Simulation summary

Experimentally, HfAl (Cmcm) has a density of 9.042 g/cm³ (X-ray). With DFT-PBEsol, we obtain for HfAl [Pmma] a D_calc of 9.308 g/cm3 and an average nearest-neighbour interatomic distance of 2.900 angstrom.

With DFT-PBE, we obtain for gallium aluminum nitride (GaAl₇N₈) [No. 156] (at 4.5 GPa) a harmonic average of the effective mass of holes over crystal directions of 0.803 m_e.

Calculations on strontium cobalt oxide (Sr₂Co₂O₅) [No. 123] (spins ferromagnetic) with LDA+U yield a net magnetization of 0.7 Bohr magnetons per atom.

With DFT (LDA), we obtain for VMnZn₆ intermetallic [No. 123] (-0.8% biaxial strain in the (001) plane) a net magnetization of 0.2 Bohr magnetons per atom.

Calculations on B2 TiCu [Pm-3m] (started as P4/mmm) with EAM (force field) yield an E − E(CuPt-type) of -74.54 meV/atom.

With DFT (LDA), we obtain for AgCrSSe [R3m] (+1.5% uniaxial strain along [0001], other dimensions held) a net magnetization of 0.8 Bohr magnetons per atom.

Experimentally, unstrained CsCl (Pm-3m) has a band gap of 8.3 eV. Calculations on rock salt CsCl (+1% uniaxial strain along [111], other dimensions held) with PW91 yield a calculated band gap E_g of 5.0 eV.

Calculations on Ir3Cu3Al2 [R-3m] with PET-OMat-S (machine-learned potential) yield a volume per atom of 14 Å³ per atom.

Measurements on Rb2TiCl6 (Fm-3m) find a formation enthalpy of -1767 kJ/mol, or -2.035 eV/atom. Calculations on K2PtCl6-type Rb₂TiCl₆ with PET-MAD-S 1.6 (machine-learned potential) yield a ΔE_f of -2.1 eV/atom.

Calculations on titanium niobium boride (Ti₃NbB₄) [No. 6] (-1.2% biaxial strain in the (010) plane) with DFT-PBE yield a unit cell dimension a of 4.558 angstrom, a cell parameter along the b axis of 3.084 angstrom, a unit-cell parameter c of 6.064 angstrom, a D_calc of 5.449 g/cm3, an average nearest-neighbour interatomic distance of 2.089 angstrom and a d_min(Nb–first shell) of 2.373 angstrom.

Calculations on yttrium aluminum oxide (YAlO₃) [No. 167] (-3.6% uniaxial strain along [0001]) with DFT-PBE yield an energy difference ΔE with respect to the unstrained lattice of 14.05 meV/atom and a uniaxial stress (tension positive) of -12.23 GPa.

With DFT-r2SCAN, we obtain for Ga₃B₂NP₄ [No. 160] a unit cell dimension a of 3.468 angstrom, a unit-cell parameter c of 43.21 angstrom, a D_calc of 4.080 g/cm3, an average nearest-neighbour interatomic distance of 2.004 angstrom, a d_min(Ga–first shell) of 2.095 angstrom and a longest Ga–neighbour distance in the first coordination sphere of 2.325 angstrom.

As measured, unstrained Si3N4 (P63/m) has a volume of 10.39 Å³/atom (200 K, diffraction). With MACE-MPA-0 (machine-learned potential), we obtain for β-Si₃N₄ [No. 176] (-2.4% biaxial strain in the (10-10) plane) a volume per atom of 10 Å³ per atom.

With DFT-PBEsol, we obtain for IrRhCu₆ intermetallic [No. 187] a volume per atom of 12 Å³ per atom.

Calculations on a 2D slab of HfSSe with rSCAN yield a calculated smallest direct gap of 1.951 eV.

Measurements on Pd (Fm-3m) find a volume of 14.75 Å³/atom (diffraction). With optB86b-vdW, we obtain for hcp Pd a volume per atom of 15 Å³ per atom.

With DFT-r2SCAN, we obtain for Cd₄Se₂STe [No. 25] (-3% uniaxial strain along [100]) a volume per atom of 29 Å³ per atom.

Calculations on barium palladium fluoride (BaPdF₄) [No. 140] with HSE06@PBE yield a calculated band gap E_g of 3.5 eV.

With PBE+D3(BJ), we obtain for Al₃P₂As [No. 44] (on the lattice of Ga3P2As) a harmonic average of the effective mass of holes over crystal directions of 0.361 m_e.

Calculations on In₇P₄As₃ [No. 8] (+2.4% biaxial strain in the (001) plane) with PBE0 (remark: doubtful: the step to a band edge, which was taken from another method's bands, may not hold here) yield a calculated band gap E_g of 1.1 eV.

With DFT-PBE, we obtain for Ag4VO4 [I-4] (remark: doubtful) a DOS within ~0.2 eV of E_F of 0.196 states/eV per atom.

Calculations on a 2D slab of Sn₃Se₅S with DFT-PBEsol yield a unit cell dimension a of 6.541 angstrom, an average nearest-neighbour interatomic distance of 2.655 angstrom, a thickness t measured between outermost atomic centres of 3.193 angstrom, a d_min(Sn–first shell) of 2.594 angstrom and a longest Sn–neighbour distance in the first coordination sphere of 2.713 angstrom.

Calculations on Mg₂AsI [No. 160] (-1.5% uniaxial strain along [11-20]) with HSE06@PBE yield a calculated band gap E_g of 1.4 eV.

With AM05, we obtain for InSbSe₂ [No. 156] a harmonic average of the effective mass of holes over crystal directions of 0.388 m_e.

With DFT-PBE, we obtain for TaMnRuAl intermetallic [No. 216] (-1.5% biaxial strain in the (001) plane) a volume per atom of 14 Å³ per atom.

Experiment gives PbI2 (P-3m1) a band gap of 2.32 eV (298 K, direct). With HSE03, we obtain for 6H-PbI₂ a calculated band gap E_g of 2.8 eV.

With DFT-PBEsol, we obtain for lead tin selenide (PbSn₄Se₅) [No. 139] (-1.6% biaxial strain in the (001) plane) a volume per atom of 26 Å³ per atom.

Calculations on Na₄TiP₂O₉ [No. 67] (+2% uniaxial strain along [001]) with PET-OMAD-S (machine-learned potential) yield a volume per atom of 13 Å³ per atom.

Calculations on tungsten manganese boride (W₂MnB₂) [No. 127] with DFT-r2SCAN yield a DOS within ~0.2 eV of E_F of 0.332 states/eV per atom, an electron spin polarization in an energy window around E_F of -19.42 % and a largest atomic spin magnetic moment of 2.469 μB.

Calculations on Zn₂VAsO₇ [No. 12] (C2/m order with 100% unlike pairs) with DFT-PBEsol yield a volume per atom of 12 Å³ per atom.

With DFT-PBEsol, we obtain for TiSi₂O₆ [No. 5] a volume per atom of 15 Å³ per atom.

Calculations on a 2D slab of Sn₂S₃Se with HSE06@PBE yield a calculated smallest direct gap of 1.891 eV.